Calculated properties

r2SCAN+SOC run on niobium vanadium carbide (NbVC) in P3m1, No. 156, phosphorus substitutional on carbon (P_C) (next to 6 V), 1 in 12 finished: DOS within ~0.4 eV of E_F = 0.554 states/eV per atom
vdW-DF2 run on hafnium zirconium titanium sulfide (HfZr2TiS8), neutral sulfur-site vacancy (V_S) (site 1 of 8) in a sheet, 36-atom cell finished: WF = 5.48 eV
PBEsol run on platinum zinc aluminum silicide (Pt2Zn4AlSi) in P-6m2, No. 187 finished: ΔE_f = -0.45 eV per atom
LDA run on TaIr, (101) film, about 11 Å thick ({210} on the underlying cubic axes) finished: WF = 4.49 eV
BEEF-vdW run on titanium tantalum silicide (TiTaSi) in P31m, No. 157, germanium substitutional on silicon (Ge_Si) (6-fold site), 1 in 9 (remark: doubtful: the average over energy may be far from the value at the Fermi level itself, and can even change the other way) finished: DOS within ~0.4 eV of E_F = 0.797 states/eV per atom
PBEsol run on potassium thallium sulfide (KTlS3) in Cc, No. 9, nitrogen substitutional on sulfur (N_S) (next to 2 S), 1 in 18 finished: substitution energy = 1.99 eV
MACE-MPA-0 (machine-learned potential) run on Pb7S5Se2 in C2/m, No. 12, bismuth substitutional on lead (Bi_Pb) (site 1 of 4), 1 in 21 finished: substitution energy = 0.55 eV
HSE06 run on WAl5 intermetallic in P6_322, No. 182, niobium substitutional on tungsten (Nb_W), 1 in 6 finished: DOS within ~0.4 eV of E_F = 0.137 states/eV per atom
LDA run on BaCa3W2O6F8 in P1, No. 1 (remark: doubtful: it includes the strain energy of another functional's geometry) finished: ΔE_f = -3.63 eV per atom
HISS run on Cd2OS in Cm, (010) surface, 3.9 Å film (remark: doubtful: it includes the strain energy of another functional's geometry) finished: E_surf = 0.42 J/m^2
r2SCAN run on hexagonal perovskite Ba3CaRu2O9 (remark: not the ground state; doubtful: it includes the strain energy of another functional's geometry) finished: ΔE_f = -2.39 eV per atom
PBEsol run on FePdNi4 in C2/m finished: ΔE_f = -0.03 eV per atom
PBEsol run on Cs2Cd2OSe2 in C2/m, No. 12 finished: mean atomic volume = 28.5 Å3/atom
HISS run on PdCuZnAl in P4mm, (110) surface, 12.9 Å film finished: calculated band gap = 0.00 eV
MACE-MPA-0 (machine-learned potential) run on Ru2Co11NiZn2 intermetallic in I4/mmm, No. 139 finished: mean atomic volume = 11.7 Å3/atom
HSE06 run on YSeO3F in P2_1/c, No. 14, hydrogen substitutional on oxygen (H_O) (3-fold site), 1 in 12 (remark: doubtful: the result may have an error that comes from the set-up or the analysis) finished: largest atomic spin magnetic moment = 0.190 μB
HSE06 run on Y3CuGa2Al3 intermetallic in P-62m, No. 189 (remark: doubtful: it includes the strain energy of another functional's geometry) finished: ΔE_f = -0.68 eV per atom
PBEsol run on PtPb3Bi intermetallic in P4_2/mnm, No. 136, neutral lead-site vacancy (V_Pb) (4-fold site), 40-atom cell finished: DOS within ~0.4 eV of E_F = 0.438 states/eV per atom
r2SCAN run on MnRu3In4Sn4 intermetallic in P4, No. 75 finished: magnetic moment per atom = 0.24 μB/atom
PBEsol run on indium gallium aluminum nitride (In3GaAl4N8) in P3m1, No. 156, neutral nitrogen-site vacancy (V_N) (site 7 of 8), 48-atom cell finished: calculated maximum gap around the Fermi energy = 0.371 eV, calculated highest occupied to lowest unoccupied eigenvalue gap = 0.000 eV
HSE06 run on TeSe2, phosphorus substitutional on selenium (P_Se) in a sheet, 1 in 24 finished: ionization potential = 5.91 eV
r2SCAN run on stannite-type copper zinc tin selenide, magnesium substitutional on copper (Mg_Cu), 1 in 8 finished: calculated maximum gap around the Fermi energy = 0.378 eV, calculated highest occupied to lowest unoccupied eigenvalue gap = 0.000 eV; vs measured: undoped Cu2ZnSnSe4 (tetragonal (kesterite or stannite), I-4): band gap 0.95 eV (300 K, spectroscopic ellipsometry)
PBEsol run on gallium(III) fluoride (GaF3) in Cmcm, No. 63, neutral fluorine-site vacancy (V_F) (site 2 of 4), 24-atom cell, Ga-rich finished: defect formation energy = 1.89 eV
vdW-DF-cx run on tantalum titanium vanadium carbide (Ta3TiVC5) in R3m, No. 160, neutral tantalum-site vacancy (v_Ta) (site 2 of 3), 40-atom cell (remark: doubtful: the cells may differ in a second way, such as a distortion that only some of them made, so their differences needn't come from the stated change) finished: DOS within ~0.4 eV of E_F = 0.334 states/eV per atom